First-principles data

| Formula | Space group | Case | Theory | Result | observed |
|---|---|---|---|---|---|
| Y2TaNbO8 | P2 | on the lattice of In2TaNbO8 | DFT-PBEsol | strong-absorption edge at α = 10 × 10⁴ cm⁻¹ 4.238 eV; reflectance at 589 nm 16.39 %; n(589 nm) 2.360; extinction coefficient at 589 nm 0.000; n(193 nm) 2.354; extinction coefficient at 193 nm 1.125 | - |
| AgInS$_2$O$_8$ | #12 | - | DFT-r2SCAN | strong-absorption edge at α = 10 × 10⁴ cm⁻¹ 5.987 eV; reflectance at 589 nm 6.797 %; n(589 nm) 1.705; extinction coefficient at 589 nm 0.000; n(193 nm) 1.947; extinction coefficient at 193 nm 0.202 | - |
| MgZnC | #215 | - | DFT (LDA) | strong-absorption edge at α = 10 × 10⁴ cm⁻¹ 2.280 eV; reflectance at 589 nm 32.90 %; n(589 nm) 3.648; extinction coefficient at 589 nm 0.378; n(193 nm) 1.932; extinction coefficient at 193 nm 2.897 | - |
| silver tetracyanoborate (AgBC$_4$N$_4$) | #215 | +1.6% (001) biaxial strain | r²SCAN+rVV10 | strong-absorption edge at α = 10 × 10⁴ cm⁻¹ 4.672 eV; reflectance at 589 nm 6.146 %; n(589 nm) 1.659; extinction coefficient at 589 nm 0.000; n(193 nm) 1.621; extinction coefficient at 193 nm 0.007 | - |
| Mg$_2$Ti$_2$Ir$_2$InAl | #115 | +1% (001) biaxial strain | MVS | strong-absorption edge at α = 10 × 10⁴ cm⁻¹ 1.617 eV; reflectance at 589 nm 58.06 %; n(589 nm) 5.848; extinction coefficient at 589 nm 2.980; n(193 nm) 1.518; extinction coefficient at 193 nm 2.245 | - |
| NaBrF$_2$ | #166 | - | DFT-PBEsol | strong-absorption edge at α = 10 × 10⁴ cm⁻¹ 4.971 eV; reflectance at 589 nm 7.336 %; n(589 nm) 1.743; extinction coefficient at 589 nm 0.001 | - |
| Li$_8$SnGeO$_8$ | #38 | under +4.5% shear between [010] and [001] | DFT-r2SCAN | strong-absorption edge at α = 10 × 10⁴ cm⁻¹ 4.598 eV; reflectance at 589 nm 7.724 %; n(589 nm) 1.770; extinction coefficient at 589 nm 0.000; n(193 nm) 1.903; extinction coefficient at 193 nm 0.319 | - |
| H$_2$Ca$_2$O$_3$ | #164 | -1.6% uniaxial strain parallel to [11$\bar{2}$0] | ωB97X | strong-absorption edge at α = 10 × 10⁴ cm⁻¹ 11.26 eV; reflectance at 589 nm 4.091 %; n(589 nm) 1.507; extinction coefficient at 589 nm 0.000; n(193 nm) 1.571; extinction coefficient at 193 nm 0.000 | - |
| NaYSSe | #160 | under +1.5% shear between [0001] and [1$\bar{1}$00] | DFT-PBEsol | strong-absorption edge at α = 10 × 10⁴ cm⁻¹ 2.795 eV; reflectance at 589 nm 23.27 %; n(589 nm) 2.864; extinction coefficient at 589 nm 0.000; n(193 nm) 2.300; extinction coefficient at 193 nm 1.994 | - |
| Ca$_2$ScBiSn$_2$O$_9$ | #65 | - | DFT-HSE06 | strong-absorption edge at α = 10 × 10⁴ cm⁻¹ 4.152 eV; reflectance at 589 nm 13.78 %; n(589 nm) 2.181; extinction coefficient at 589 nm 0.000; n(193 nm) 1.776; extinction coefficient at 193 nm 1.200 | - |
| CaMoO4 | P4/nbm | - | DFT-r2SCAN | strong-absorption edge at α = 10 × 10⁴ cm⁻¹ 4.113 eV; reflectance at 589 nm 15.21 %; n(589 nm) 2.278; extinction coefficient at 589 nm 0.000; n(193 nm) 2.203 | CaMoO4 (I41/a): refractive index 1.97 |
| CaHfSe$_3$ | #38 | - | TASK | strong-absorption edge at α = 10 × 10⁴ cm⁻¹ 2.304 eV; reflectance at 589 nm 27.44 %; n(589 nm) 3.174; extinction coefficient at 589 nm 0.274; n(193 nm) 1.769; extinction coefficient at 193 nm 1.127 | - |
| Cd4Hf3SnO12 | P-1 | +3% uniaxial strain along [001], other dimensions held | DFT-PBEsol | strong-absorption edge at α = 10 × 10⁴ cm⁻¹ 3.435 eV; reflectance at 589 nm 17.63 %; n(589 nm) 2.447; extinction coefficient at 589 nm 0.010; n(193 nm) 2.241; extinction coefficient at 193 nm 1.478 | - |
| AlSCl | #160 | ε = +1.6% along [11$\bar{2}$0], all other strain components zero | r²SCAN+D3(BJ) | strong-absorption edge at α = 10 × 10⁴ cm⁻¹ 5.542 eV; reflectance at 589 nm 11.43 %; n(589 nm) 2.021; extinction coefficient at 589 nm 0.000; n(193 nm) 3.176; extinction coefficient at 193 nm 1.169 | - |
| Sr2SnO4 | P42/ncm | - | DFT-r2SCAN | strong-absorption edge at α = 10 × 10⁴ cm⁻¹ 4.754 eV; reflectance at 589 nm 10.23 %; n(589 nm) 1.941; extinction coefficient at 589 nm 0.000; n(193 nm) 2.447; extinction coefficient at 193 nm 0.574 | - |
| Ag4 S6 Se1 Te1 | P1 | - | LAK | strong-absorption edge at α = 10 × 10⁴ cm⁻¹ 2.194 eV; reflectance at 589 nm 30.27 %; n(589 nm) 3.416; extinction coefficient at 589 nm 0.307; n(193 nm) 2.100; extinction coefficient at 193 nm 1.264 | - |
| Y$_2$Ga$_4$AlBN$_8$ | #38 | - | r²SCAN50 | strong-absorption edge at α = 10 × 10⁴ cm⁻¹ 5.821 eV; reflectance at 589 nm 13.37 %; n(589 nm) 2.153; extinction coefficient at 589 nm 0.000; n(193 nm) 2.690; extinction coefficient at 193 nm 0.248 | - |
| tetragonal BiOBr | P4/nmm | -4.5% biaxial strain in the (001) plane, other dimensions held | MN15 | strong-absorption edge at α = 10 × 10⁴ cm⁻¹ 6.042 eV; reflectance at 589 nm 16.02 %; n(589 nm) 2.334; extinction coefficient at 589 nm 0.000; n(193 nm) 3.850; extinction coefficient at 193 nm 0.710 | BiOBr (layered BiOBr, P4/nmm): refractive index 2.2 (nanostructure, at 1550 nm, in the basal plane, spectral ellipsometry) |
| SrCaSn$_2$O$_6$ | #123 | - | GW (G0W0 from r²SCAN) | strong-absorption edge at α = 10 × 10⁴ cm⁻¹ 5.783 eV; reflectance at 589 nm 8.973 %; n(589 nm) 1.855; extinction coefficient at 589 nm 0.000; n(193 nm) 2.140; extinction coefficient at 193 nm 0.187 | - |
| PdGeS | #29 | biaxially strained by +1.5% in the (010) plane, cell otherwise fixed | mBJ | strong-absorption edge at α = 10 × 10⁴ cm⁻¹ 1.009 eV; reflectance at 589 nm 52.79 %; n(589 nm) 4.765; extinction coefficient at 589 nm 2.672; n(193 nm) 1.390; extinction coefficient at 193 nm 1.673 | - |
| B3 magnesium selenide | - | biaxially strained by +3% in the (001) plane, cell otherwise fixed | DSH | strong-absorption edge at α = 10 × 10⁴ cm⁻¹ 5.036 eV; reflectance at 589 nm 11.74 %; n(589 nm) 2.042; extinction coefficient at 589 nm 0.000; n(193 nm) 3.118; extinction coefficient at 193 nm 1.087 | unstrained MgSe (rock salt, Fm-3m): refractive index 2.44 (at 589 nm) |
| SrAg$_2$SnS$_3$Se | #1 | - | mBJ | strong-absorption edge at α = 10 × 10⁴ cm⁻¹ 2.991 eV; reflectance at 589 nm 22.00 %; n(589 nm) 2.763; extinction coefficient at 589 nm 0.099; n(193 nm) 2.224; extinction coefficient at 193 nm 1.677 | - |
| Ni2In-type barium difluoride | - | - | DFT-PBEsol | strong-absorption edge at α = 10 × 10⁴ cm⁻¹ 6.929 eV; reflectance at 589 nm 6.950 %; n(589 nm) 1.716; extinction coefficient at 589 nm 0.000; n(193 nm) 2.031; extinction coefficient at 193 nm 0.007 | BaF2 (8-coordinated Ba): refractive index 1.475 (at 589 nm) |
| In$_2$Ge$_2$O$_5$ | #164 | - | SCAN0 | strong-absorption edge at α = 10 × 10⁴ cm⁻¹ 3.103 eV; reflectance at 589 nm 23.12 %; n(589 nm) 2.851; extinction coefficient at 589 nm 0.059; n(193 nm) 2.478; extinction coefficient at 193 nm 1.547 | - |
| Ag2HfSeO6 | R3 | on the lattice of Ag2HfTeO6 | DFT-PBEsol | strong-absorption edge at α = 10 × 10⁴ cm⁻¹ 1.434 eV; reflectance at 589 nm 17.90 %; n(589 nm) 2.198; extinction coefficient at 589 nm 0.694; n(193 nm) 2.296; extinction coefficient at 193 nm 0.891 | - |
| carborundum (SiC) | #156 | +1% uniaxial strain parallel to [1$\bar{1}$00] | DFT-HSE06 | strong-absorption edge at α = 10 × 10⁴ cm⁻¹ 5.712 eV; reflectance at 589 nm 18.46 %; n(589 nm) 2.507; extinction coefficient at 589 nm 0.000; n(193 nm) 3.633; extinction coefficient at 193 nm 0.537 | unstrained SiC (6H, P63mc): refractive index 2.77 |
| wurtzstannite copper zinc tin sulphide | - | pressure: 8 GPa | M08-HX | strong-absorption edge at α = 10 × 10⁴ cm⁻¹ 4.875 eV; reflectance at 589 nm 15.59 %; n(589 nm) 2.305; extinction coefficient at 589 nm 0.000; n(193 nm) 2.788; extinction coefficient at 193 nm 0.538 | Cu2ZnSnS4 (I-4) at ambient pressure: refractive index 2.817 (at 590.4 nm, 300 K, spectroscopic ellipsometry) |
| SrBi2O6 | P-31m | +2% uniaxial strain along [11-20] | DFT-HSE06 | strong-absorption edge at α = 10 × 10⁴ cm⁻¹ 3.414 eV; reflectance at 589 nm 12.65 %; n(589 nm) 2.104; extinction coefficient at 589 nm 0.000; n(193 nm) 1.990; extinction coefficient at 193 nm 0.599 | - |
| BeO | P42/mnm | - | DFT-PBEsol | strong-absorption edge at α = 10 × 10⁴ cm⁻¹ 7.780 eV; reflectance at 589 nm 7.507 %; n(589 nm) 1.755; extinction coefficient at 589 nm 0.000; n(193 nm) 1.951; extinction coefficient at 193 nm 0.000 | BeO (bromellite (wurtzite type), P63mc): refractive index 1.719 (at 589 nm) |
| SrTaNO2 | Pmc21 | +2% uniaxial strain along [010] | TPSS | strong-absorption edge at α = 10 × 10⁴ cm⁻¹ 2.767 eV; reflectance at 589 nm 22.11 %; n(589 nm) 2.741; extinction coefficient at 589 nm 0.284; n(193 nm) 1.707; extinction coefficient at 193 nm 1.159 | - |
| Al$_7$N$_3$Sb$_2$As$_2$ | #1 | fixed Ga$_7$N$_3$Sb$_2$As$_2$ cell | DFT-HSE06 | strong-absorption edge at α = 10 × 10⁴ cm⁻¹ 2.207 eV; reflectance at 589 nm 34.03 %; n(589 nm) 3.766; extinction coefficient at 589 nm 0.348; n(193 nm) 1.814; extinction coefficient at 193 nm 2.285 | - |
| Al2Ga2P3As | P3m1 | - | TASK | strong-absorption edge at α = 10 × 10⁴ cm⁻¹ 3.637 eV; reflectance at 589 nm 23.61 %; n(589 nm) 2.891; extinction coefficient at 589 nm 0.000; n(193 nm) 2.296; extinction coefficient at 193 nm 2.996 | - |